Calculated properties

| Formula | Symmetry | Functional | Remark | Formation energy from the elements [eV atom⁻¹] | experimental value |
|---|---|---|---|---|---|
| HfTaTi2N4 | Pmm2, No. 25 | hybrid DFT (HSE06) | - | -1.57 | - |
| lithium hexafluorostannate (Li2SnF6) | P-31m, No. 162 | DFT (LDA) | - | -2.96 | - |
| LaCoAl | C2/m | DFT (PBEsol) | - | -0.40 | - |
| ordered Cd0.75Zn0.25Se | P-4m2, No. 115 | LAK | doubtful: it includes the strain energy of another functional's geometry | -0.83 | - |
| ordered In0.5Al0.5As0.25Sb0.75 | P-4m2, No. 115 | PET-OMAD-S (machine-learned potential) | - | -0.13 | - |
| HfNi | P4/nmm, No. 129 | DFT (PBEsol) | - | -0.29 | HfNi (Cmcm): formation enthalpy -96.6 kJ/mol (298 K, direct synthesis calorimetry) |
| SrB2S4 | Cccm | DFT (PBEsol) | - | -1.01 | - |
| V3PdN | Pm-3m, No. 221 | PET-OMAD-S (machine-learned potential) | - | -0.74 | - |
| BaLaAgS2Se | Cmcm, No. 63 | TM | doubtful: it includes the strain energy of another functional's geometry | -1.72 | - |
| AlB2P2Sb | P3m1, No. 156 | revTPSS | - | 0.04 | - |
| Ba3SrTa2S9 | P-3m1, No. 164 | vdW-DF | - | -1.93 | - |
| LuGaO3 | R-3c, No. 167 | MACE-MPA-0+D3(BJ) (machine-learned potential) | - | -2.91 | - |